Computed values

Q: What does r²SCAN give for a (010)-oriented N3 Ti2 Zr1 surface [Immm, orthorhombic] (8.8 Å film)?
A: The work function is 2.50 eV.

Task: estimate the r²SCAN result for a (0001)-oriented 4H-Ag surface (4.8 Å film) (remark: doubtful).
Answer: density of states within about 0.2 eV of the Fermi energy 0.283 states/eV per atom

Task: estimate the LDA result for a two-dimensional (2D) nanosheet of orthorhombic GeSe (1 layer).
Answer: ionization energy 4.80 eV
Experimentally, GeSe (orthorhombic (GeS-type, Pnma)) has an ionisation energy of 5.47 eV (photoemission).

Task: estimate the HSE06@PBE result for the (11-20) surface of CdZnTe2 [P3m1] (6.6 Å film).
Answer: calculated direct band gap 2.667 eV

Task: estimate the r²SCAN result for a (010)-oriented Cd4 S2 Se1 Te1 surface [Cm, monoclinic] (10.7 Å film).
Answer: surface energy σ 0.30 J m⁻²

Q: What does PBEsol give for Cd4ZnS5 [Cm]?
A: The CBM effective mass is 0.12 m₀.

Task: estimate the LDA result for a (11-20)-oriented C1 Ge1 Si2 surface [R3m, rhombohedral] (6.7 Å film).
Answer: density of states within about 0.2 eV of the Fermi energy 0.315 states/eV per atom

Task: estimate the PBE+D4 result for wurtzite CdSe [P63mc].
Answer: mean atomic volume 29.0 Å3/atom
As measured, CdSe (P63mc) has a volume of 28.05 Å³/atom (diffraction).

Task: estimate the LAK result for neutral lanthanum on the aluminum site (La<sub>Al</sub>) in Al1 Au1 La1 Mg1 [F-43m, cubic] (32-atom cell, from the pure elements) (remark: doubtful: it includes the strain energy of another functional's geometry).
Answer: formation enthalpy 1.24 eV

Task: estimate the PBE result for Sn substituting for Sb in AgCdSb [F-43m] (1 in 8).
Answer: unit-cell edge length a 6.681 angstrom, mean distance between the dopant and its 4 nearest neighbours 2.892 angstrom and relative variation of the volume per atom -0.102 %

Q: What does optB88-vdW give for a (110)-oriented ordered Ga<sub>0.5</sub>Al<sub>0.5</sub>N surface [P4/mmm, tetragonal] (16.6 Å film)?
A: The calculated VBM–CBM gap is 0.79 eV.

Task: estimate the PBE result for Pb3 Si3 Sn2 [Pm, monoclinic].
Answer: heat of formation 0.31 eV per atom